With DFT-PBE, we obtain for GeSiO4 (Cmmm, No. 65) a theoretical E_gap of 3.08 eV.
Calculations on the (10-10) face of lonsdaleite (C) (P63/mmc, No. 194) (film thickness: 17.4 Å, termination: H) with DFT-PBE yield a theoretical E_gap of 1.89 eV. In experiments on bulk C (diamond, Fd-3m), the band gap is 5.5 eV (bulk).
Calculations on the (010) surface of SiGe (Cm) (7.9 Å film, hydrogen-capped) with BLYP yield a theoretical E_gap of 1.33 eV. In the lab, Si0.5Ge0.5 (alloy, amorphous) shows an optical gap of 1.43 eV (film, hydrogenated a-Si,Ge:H, about 50 at.% Ge, magnetron sputtered, Tauc plot).
Calculations on In3Al2BP3Sb3 (P31m) with DFT-PBEsol yield a theoretical E_gap of 0.33 eV.
Calculations on the NaHFCl (11-20) surface (R3m, No. 160) (8.1 Å thin film) with DFT-r2SCAN yield a theoretical E_gap of 5.76 eV.
Calculations on the K (111) surface (Im-3m, No. 229) (16.6 Å thin film) with revPBE yield a theoretical E_gap of 0.00 eV. Experiment gives bulk K (Im-3m) a band gap of 0 eV (a metal, no gap).
With vdW-DF, we obtain for the (010) surface of ScNbSi2 (Pmn21) (6.9 Å film) a theoretical E_gap of 0.00 eV.
With PBE0@PBE, we obtain for HfOS (P213, No. 198) a theoretical E_gap of 4.78 eV.
Calculations on the MgZnSSe (11-20) surface (P3m1, No. 156) (16.1 Å thin film) with GLLB-SC yield a theoretical E_gap of 3.85 eV.
With r²SCAN+D3(BJ)-ATM, we obtain for the Ga2PSb (11-20) surface (R3m, No. 160) (4.1 Å thin film) a theoretical E_gap of 1.74 eV.
Calculations on ZnAl2P2I2 (Fmm2, No. 42) with DFT (LDA) yield a theoretical E_gap of 0.64 eV.
Calculations on WTeS (Cm, No. 8) with GLLB-SC yield a theoretical E_gap of 1.44 eV.